Experimentally, GeO2 (P42/mnm) has a volume of 9.26 Å³/atom (diffraction).
Q: What does r²SCAN+D3(BJ) give for GeO2 (space group P6322)?
A: The atomic volume is 17.4 Å³ per atom.

Experiment gives NaScO2 (R-3m) a = 3.166, c = 16.27 Å (diffraction).
Q: What does LDA give for O3-NaScO2 (space group R-3m)?
A: The density ρ is 3.717 g/cm³, the mean distance to the closest neighbouring atom is 2.175 angstrom, the a is 3.118 angstrom, the c lattice constant is 15.91 angstrom and the Na-site bond length averaged over the 6 nearest neighbours is 2.381 angstrom.

Task: estimate the WC result for tetragonal TiVC2 (space group P4/mmm).
Answer: density of states within about 0.2 eV of the Fermi energy 0.418 states/eV per atom and avg. Fermi velocity vF 4.350 10⁵ m/s

Q: What does PET-OMat-S (machine-learned potential) give for rhombohedral Cu3FeSi4 (space group R3)?
A: The atomic volume is 12.4 Å³ per atom.

Experiment gives MgO (Fm-3m) a bulk modulus of 163 GPa (periclase, adiabatic).
Q: What does GGA-PBE give for B1 MgO?
A: The incompressibility is 150 GPa.

Task: estimate the LDA result for tetragonal PtCd2Zn (space group P4/mmm) (uniaxial strain ε = +2% along [001]).
Answer: theoretical energy gap 0.00 eV

In the lab, AlAs (F-43m) shows a smallest direct gap of 3.02 eV (300 K).
Q: What does PBE+D3(BJ) give for cubic AlAs (space group Pa-3)?
A: The theoretical smallest valence-to-conduction band gap at the same k-point is 0.395 eV.

Task: estimate the GGA-PBEsol result for tetragonal MnAu2 (space group I4/mmm).
Answer: atomic volume 16.0 Å³ per atom